Simulation summary

1. Mg5Co in P4/mmm: HSE06 computed band gap 0.00 eV
2. matlockite-type BaFCl in P4/nmm, +2.4% shear strain between [001] and [110]: vdW-DF-cx E_strained − E_unstrained 0.763 meV/atom, shear component of the stress tensor 0.447 GPa
3. Li2AlH5 in P4/mmm: PBEsol V/N 9.9 Å3/atom
4. beta-Al2TiO5, +2% uniaxial strain along [001], other dimensions held: r2SCAN lowest optical phonon frequency at Γ (imaginary shown as negative) 137.7 cm-1, direction-averaged optical dielectric constant 3.859, isotropically averaged refractive index n(λ → ∞) 1.964; vs expt.: unstrained Al2TiO5 (Cmcm): refractive index 2.025 (at 589 nm, least principal value)
5. Pb5CdSe6 in C2/m: HSE06 formation energy -0.60 eV atom⁻¹
6. NaHClBr in Cm, +0.75% biaxial strain in the (100) plane: PBEsol E_strained − E_unstrained 0.073 meV/atom, mean in-plane stress (negative in compression) 0.069 GPa
7. Ta2O5 in C2/m, at 6 GPa: PBEsol computed direct band gap 2.122 eV; vs expt.: Ta2O5 (Amm2) at ambient pressure: band gap 4.0 eV (powder, diffuse reflectance)
8. Cd4SnSiO8 in I-4: TASK CBM effective mass 0.32 mₑ
9. pyrite-type PtN2: r2SCAN calculated density 13.23 g/cm³, average nearest-neighbor distance 1.639 Å, cell length a 4.821 Å, N-site bond length averaged over the 4 nearest neighbours 1.917 Å; vs expt.: a = 4.804 Å (synchrotron X-ray diffraction)
10. SrCuGe2 in R-3m: MACE-MPA-0 (machine-learned potential) formation energy -0.34 eV atom⁻¹
11. MgTiIrRh in F-43m: HSE06 lowest optical phonon frequency at Γ (imaginary shown as negative) 193.3 cm-1
12. Al4NP3 in P-4m2: PBEsol formation energy -0.63 eV atom⁻¹
13. SnGeSeTe in R3m: PET-OMat-S (machine-learned potential) (remark: without LO-TO splitting) highest phonon wavenumber at q = 0 (without LO–TO splitting) 162 cm-1
14. HfCoGe2 in P4/nmm: LDA (VWN) computed band gap 0.00 eV
15. CdSnSe2 in P4/mmm: PBEsol electronic DOS in a window of about ±0.2 eV centered on the Fermi energy 0.190 states/eV per atom, average v_F 7.547 10⁵ m/s
16. Pb2Zn3S3Se2 in R3m, on the lattice of Hg2Zn3S3Se2: HISS+SOC computed band gap 1.21 eV
17. Sc2GeTe in P6_3/mmc: r2SCAN (remark: doubtful) e-ph resistivity at 300 K (I ∥ ab) 26.20 μΩ cm, e-ph resistivity at 300 K (I ∥ c) 40.66 μΩ cm, electron-phonon interaction constant lambda 0.105, 300 K electron mean free path 20.95 nm
18. VRhZn in P4/nmm, -3% biaxial strain in the (001) plane: r2SCAN computed band gap 0.00 eV
19. In2Se5S in P1: r2SCAN+D3(BJ) longest In bond length in the first coordination shell 2.655 Å
20. CePdAs in P6_3/mmc: PET-OMat-S (machine-learned potential) V/N 21.5 Å3/atom
21. MoRh in P4/mmm: HISS (remark: without LO-TO splitting) highest phonon wavenumber at q = 0 (without LO–TO splitting) 207 cm-1
22. Y2Mn3FeAl4C2 in Fmmm: LDA (remark: doubtful: it includes the strain energy of another functional's geometry) mixing enthalpy with respect to P4/mmm YMn2Al2C and P4/mmm YFe2Al2C 0.481 meV/atom
23. GePb3C3Sn in R3m: OFR2 V/N 20.7 Å3/atom
24. Hf3TiCN3 in P4/mmm: HSE06 formation energy -1.61 eV atom⁻¹